Computed values

SevenNet-0 (machine-learned potential) predicts that Al2 Ga3 In1 N6 [P3m1, No. 156] has a lowest optical phonon at the zone centre (negative if imaginary) of 67.38 cm⁻¹.

GFN1-xTB (tight binding) predicts that ordered Si₀.₁₂₅Ge₀.₈₇₅ [P4̄3m, No. 215] ((110) biaxial strain, ε∥ = +2%, ε⊥ = 0) has a lowest optical phonon at the zone centre (negative if imaginary) of 68.18 cm⁻¹.

PBE predicts that GaAlN2 [R3m] (at 0.5 GPa) has a lowest optical phonon at the zone centre (negative if imaginary) of 176.7 cm⁻¹, a mean electronic relative permittivity of 5.215, a long-wavelength refractive index (mean over directions) of 2.284 and a birefringence (extraordinary less ordinary index) of -0.002. Experiment gives Al0.5Ga0.5N (alloy, P63mc) an electronic permittivity of 4.4 (film, in the basal plane, infrared ellipsometry).

MACE-MPA-0 (machine-learned potential) gives Li5 Se5 Ta1 [C2/m, No. 12] a lowest optical phonon at the zone centre (negative if imaginary) of -69.71 cm⁻¹.

SevenNet-l3i5 (machine-learned potential) predicts that CaPbZr2O6 [Pmm2] has a lowest optical phonon at the zone centre (negative if imaginary) of 46.44 cm⁻¹.

PET-OMat-S (machine-learned potential) predicts that Ga1 In1 N4 Zr2 [Cmmm, No. 65] has a lowest optical phonon at the zone centre (negative if imaginary) of 78.57 cm⁻¹.

SevenNet-0 (machine-learned potential) predicts that rock-salt InTe ((001) biaxial strain, ε∥ = +1%, ε⊥ = 0) has a lowest optical phonon at the zone centre (negative if imaginary) of 36.77 cm⁻¹.

MACE-MPA-0 (machine-learned potential) predicts that Ta3Nb3Sn2 [R32] has a lowest optical phonon at the zone centre (negative if imaginary) of 60.78 cm⁻¹.

PBE gives C1 Si3 [P4̄m2, No. 115] a lowest optical phonon at the zone centre (negative if imaginary) of 188.2 cm⁻¹.

PET-OMat-S (machine-learned potential) predicts that As2 Co1 Mn1 V2 [R3m, No. 160] ((112̄0) in-plane biaxial strain of -3%) has a lowest optical phonon at the zone centre (negative if imaginary) of 129.1 cm⁻¹.

PBEsol predicts that Al2 In1 N4 Y1 [P2/m, No. 10] has a lowest optical phonon at the zone centre (negative if imaginary) of 119.1 cm⁻¹, a mean electronic relative permittivity of 7.998 and a long-wavelength refractive index (mean over directions) of 2.828.

rigid-ion Morse (force field) gives Fe1 O3 Sc1 [R32, No. 155] (remark: not the ground state) a lowest optical phonon at the zone centre (negative if imaginary) of 220.5 cm⁻¹.

PET-OMAD-S (machine-learned potential) gives Nb1 Se8 Ta1 W2 [Pm, No. 6] a lowest optical phonon at the zone centre (negative if imaginary) of 63.41 cm⁻¹.

PBEsol predicts that Hg2 Pt1 [P4/mmm, No. 123] (uniaxial strain ∥ [110]: +3%) has a lowest optical phonon at the zone centre (negative if imaginary) of 49.35 cm⁻¹.

PET-OMAD-S (machine-learned potential) gives Mg1 N2 Sn1 [P3m1, No. 156] a lowest optical phonon at the zone centre (negative if imaginary) of 128.7 cm⁻¹.

MACE-MPA-0 (machine-learned potential) predicts that a sheet of WS2 (+1% uniaxial strain along a shortest lattice vector) has a lowest optical phonon at the zone centre (negative if imaginary) of 260.1 cm⁻¹.